Simulation summary

crystal	space group	case	experiment	method	remark	work function Φ [eV]
(010) ScFeCo2Sb2 surface	#31	8.2 Å thick	-	r²SCAN	doubtful	3.82
Zr4N3	I4/mmm	(100) surface, 4.5 Å film	-	HSEsol	doubtful	2.50
(10-10) PtAl4Si surface	#166	7.3 Å thick	-	r²SCAN	-	4.38
(010) YZr2Ga surface	#63	10.3 Å thick	-	HISS	-	3.17
(100) Ag2In3 surface	#12	9.0 Å thick	-	r²SCAN	-	4.24
LaPt	-	(110) film, about 13 Å thick, with Gd for the outermost La	-	PBEsol+U	-	3.67
(110) NbPt2 surface	#139	7.2 Å thick	-	GGA-PBEsol	-	4.85
(001) CrB-type YSi surface	#63	17.1 Å thick	-	LDA	-	3.40
(110) MnPd4 surface	#87	8.6 Å thick	-	GGA-PBEsol	not the ground state	4.90
(001) CrAl2 surface	#141	11.5 Å thick	-	LDA	-	4.52
(100) MgAu8Al2 surface	#12	13.8 Å thick	-	WC	-	4.63
(110) TaPd2Cu surface	#123	6.0 Å thick	-	r²SCAN+SOC	-	4.61
V9Cu	Cmmm	(010) surface, 5.9 Å film	-	r²SCAN+rVV10	-	4.80
(010) Ag2Nb3Se6Te surface	#38	5.1 Å thick	-	r²SCAN	-	4.92
(100) CaPd2Sb surface	#62	11.3 Å thick	-	GGA-PBEsol	-	4.39
(010) Au2Zn3 surface	#43	13.2 Å thick	-	r²SCAN	-	4.57
(010) V2FePt3 surface	#65	5.7 Å thick	-	r²SCAN+rVV10	not the ground state	4.94
(100) Mn3Fe surface	#139	3.5 Å thick	-	GGA-PBEsol	doubtful: the cells may differ in a second way, such as a distortion that only some of them made, so their differences needn't come from the stated change	3.94
(11-20) MgB surface	#166	6.2 Å thick	-	vdW-DF3-opt1	-	4.21
(100) W2Mo8Cr surface	#12	7.6 Å thick	-	HSE	-	4.26
FePt5Zn4	P4/mmm	(110) surface, 6.0 Å film	-	r²SCAN	-	4.83
(001) TaV2Ge6 surface	#21	13.2 Å thick	-	GGA-PBEsol	-	4.48
(001) NiCu8 surface	#139	3.6 Å thick	-	GGA-PBEsol	-	4.88
(110) fcc Pt surface	-	9.7 Å thick	work function 5.4 eV ((110) face)	TM	-	5.19
(100) TiVGe surface	#129	10.6 Å thick	-	r²SCAN	-	4.12
NiAu2Zn	-	slab model of the (110) surface, about 8 Å thick, with palladium in place of the outermost gold	-	r²SCAN	-	4.73
(11-20) Ir3Si2 surface	#164	7.9 Å thick	-	r²SCAN	-	5.11
VAu3	P63/mmc	(0001) surface, 9.2 Å film	-	LDA	not the ground state	5.06
(110) Ni8Sb surface	#139	10.6 Å thick	-	HSE12s	doubtful	4.41
(10-10) V3Mo3Sb2 surface	#155	10.1 Å thick	-	v2-sregTM	-	4.21
(11-20) CoAu2CuSn4 surface	#156	4.1 Å thick	-	r²SCAN	-	4.38
(100) BaPt2As2 surface	#139	4.5 Å thick	-	r²SCAN+SOC	-	3.65